DFT results

wurtzite InSb, (11-20) in-plane biaxial strain of +1.2%
functional: DFT-PBE
volume: 36.7 Å³ per atom
expt.: unstrained InSb (F-43m): volume 33.85 Å³/atom (diffraction)

Ni2CoFe2 (I4mm)
functional: WC
D(E) averaged from about 0.2 eV below to about 0.2 eV above EF: 0.901 states/eV per atom
spin polarization near the Fermi level: -52.44 %
maximum atom-resolved spin moment: 2.471 μB

SnIn (P63/mmc), (11-20) in-plane biaxial strain of -1%
functional: PBE+D3
remark: doubtful
D(E) averaged from about 0.2 eV below to about 0.2 eV above EF: 0.556 states/eV per atom
avg. Fermi velocity vF: 10.63 10⁵ m/s

TiPbO3 (P63/mmc)
functional: DFT-HSE06
computed energy band gap: 3.18 eV

VSe2, free-standing 2D crystal, in-plane strain: +1.6%, biaxial
functional: DFT-PBEsol
remark: not the ground state
workfunction: 5.07 eV

AlGa2In2Sb5 (C222)
functional: DFT (LDA)
remark: doubtful: it includes the strain energy of another functional's geometry
total-energy difference E − E(ordered C2): 0.636 meV/atom

In3P2Sb (I-4m2), under 4.5 GPa
functional: PBE+D3(BJ)
volume: 26.5 Å³ per atom

BaN2 (C2/c), ε_[100] = -2.4%, uniaxial
functional: DFT-r2SCAN
computed energy band gap: 0.00 eV

CrSb2 (Fdd2), (010) in-plane biaxial strain of -1.5%
functional: PET-OMat-S (machine-learned potential)
strain energy Es: 3.778 meV/atom
mean in-plane stress (negative in compression): -1.596 GPa

ZnNiPd2 (Pmm2)
functional: SevenNet-0 (machine-learned potential)
lowest Γ-point phonon frequency excluding acoustic modes (imaginary reported as negative): 76.83 1/cm

SiGe (Pmna)
functional: MACE-MPA-0 (machine-learned potential)
volume: 21.7 Å³ per atom

ReNa2Cl6 (Fm-3m)
functional: PET-OMat-S (machine-learned potential)
heat of formation: -1.28 eV/atom